Computed values

Crystal & Space group & System & Theory & Computed band gap [eV] & observed \\
\hline
(100)-oriented CaPt$_2$Ga$_2$ surface & P4/nmm & 6.1 Å film & HISS+SOC & 0.0 & - \\
BaRa$_2$Al$_3$Si$_3$H$_3$ & R3 & - & HSE06 & 1.3 & - \\
(11-20)-oriented HgZn$_3$S$_3$Se surface & R3m & 7.8 Å film & HISS & 3.1 & - \\
(10-10)-oriented SrAgIn surface & P-62m & 6.7 Å film & HSE06 & 0.0 & - \\
(0001)-oriented TiPt$_2$Al$_4$ surface & R-3m & 13.8 Å film & HSE06 & 0.0 & - \\
(010)-oriented TaRh$_6$Pt$_5$ surface & Cmmm & 11.6 Å film & PBEsol & 0.0 & - \\
K$_2$PtBr$_4$ & P4/mmm & - & B3LYP & 3.1 & - \\
(100)-oriented BaFeP surface & P4/nmm & 17.1 Å film & PBEsol & 0.0 & - \\
(11-20)-oriented CdZn$_2$STe$_2$ surface & P3m1 & 4.2 Å film & HSE06 & 3.1 & - \\
Rb$_3$KThSe$_4$ & P1 & - & HSE06 & 2.4 & - \\
AuCuAg$_2$ & P4/mmm & - & HISS & 0.0 & - \\
ZnMoO$_4$ & C2/c & sheet, 2 layers & vdW-DF-C09 & 2.6 & bulk ZnMoO4 (wolframite, P2/c): band gap 3.22 eV \\
PdPS & Pbcn & sheet, 1 layer & HSE06+D3 & 2.3 & bulk PdPS (Pbcn): band gap 1.45 eV \\
(101)-oriented ScTi$_2$Ru$_3$ surface & P4/mmm & 11.7 Å film & HSE06 & 0.0 & - \\
(001)-oriented RbAu$_2$PSe$_4$ surface & I222 & 13.1 Å film & PBEsol+D3(BJ) & 1.8 & - \\
ScAlN$_2$ & - & (001) film, about 8 Å thick ({100} on the underlying cubic axes), with Ga for the outermost Sc & HSE12 & 2.0 & - \\
NbNi & P4/mmm & - & HSE06 & 0.0 & - \\
TiSTe & R-3m & sheet, 3 layers & HSE06+D3(BJ) & 0.0 & - \\
(100)-oriented BaAl$_2$S$_4$ surface & I422 & 11.5 Å film & HSE06 & 4.4 & bulk BaAl2S4 (cubic, Pa-3): band gap 4.1 eV \\
CdZnS$_2$ & P3m1 & - & GW (G0W0 from r²SCAN) & 2.7 & - \\
UCu$_2$Ge$_2$ & I4/mmm & - & HSE12 & 0.0 & band gap 0 eV (ThCr2Si2 type, a metal, no gap) \\
(010)-oriented Mg$_2$TaN$_3$ surface & C2/m & 13.9 Å film & LDA & 0.3 & - \\
LaYCu$_4$O$_8$ & I-4 & - & HSE06 & 0.0 & - \\
(0001)-oriented Ti$_3$AsSe$_3$ surface & P6$_3$/m & 7.0 Å film & HSE06 & 0.5 & - \\